{"formula": "PtNiSi2", "sg": "Pmn21", "case": "+1.6% biaxial strain in the (100) plane", "xc": "WC", "density of states within about 0.2 eV of the Fermi level [states/eV per atom]": 0.320}
{"formula": "Heusler Co2FeGe", "sg": "Fm-3m", "observed": "saturation moment per atom = 1.385 μB (full-Heusler)", "xc": "DFT (r2SCAN)", "net moment [μB/atom]": 1.5}
{"formula": "CdCl2-type NiCl₂", "sg": "R3̄m", "xc": "LDA (VWN)", "net moment [μB/atom]": 0.7}
{"formula": "rocksalt PbTe", "sg": "Fm3̄m", "observed": "band gap = 0.19 eV (rock salt, 4 K, earlier experiment)", "xc": "hybrid DFT (HSE06)", "computed band gap [eV]": 1.1}